HSE12 predicts that hexagonal Ti2Sn [P63/mmc] (external pressure of 12 GPa) (remark: without LO-TO splitting) has an ω_max(Γ) of 338 cm⁻¹. PBEsol predicts that orthorhombic Li3Cl2At [Imm2] (remark: without LO-TO splitting) has an ω_max(Γ) of 379 cm⁻¹. HSE06 predicts that rhombohedral In5Ga2P5As2 [R3m] (remark: without LO-TO splitting) has an ω_max(Γ) of 371 cm⁻¹. PBEsol gives Ge5SiN8 [R-3m] (remark: without LO-TO splitting) an ω_max(Γ) of 849 cm⁻¹. r2SCAN predicts that orthorhombic K2VCl3F [Immm] (remark: not the ground state; without LO-TO splitting) has an ω_max(Γ) of 421 cm⁻¹. HSE06 gives D03-ordered triiron aluminide (remark: doubtful: the run may have ended in a false, metastable or unconverged electronic or spin state; without LO-TO splitting) an ω_max(Γ) of 274 cm⁻¹. Experimentally, unstrained NbS2 (3-layer polytype, R3m) has a highest zone-centre phonon of 450 cm⁻¹ (Raman spectroscopy). rVV10 gives 2H-niobium disulfide (uniaxial [11-20] strain of +3%) (remark: without LO-TO splitting) an ω_max(Γ) of 376 cm⁻¹. PET-OMAD-S (machine-learned potential) gives monoclinic NbTiSiGe3 [C2] (remark: without LO-TO splitting) an ω_max(Γ) of 347 cm⁻¹. PET-OMat-S (machine-learned potential) predicts that orthorhombic Fe3NiCo2 [Cmmm] (remark: without LO-TO splitting) has an ω_max(Γ) of 273 cm⁻¹. r2SCAN gives trigonal tantalum hemicarbide [P-31m] (remark: without LO-TO splitting) an ω_max(Γ) of 681 cm⁻¹. PBEsol gives Ge2N2O [Cmc21] (+2% uniaxial strain along [010]) (remark: without LO-TO splitting) an ω_max(Γ) of 880 cm⁻¹. PET-OMAD-S (machine-learned potential) predicts that trigonal Sc2Tl2SSe3 [P3m1] (remark: without LO-TO splitting) has an ω_max(Γ) of 306 cm⁻¹.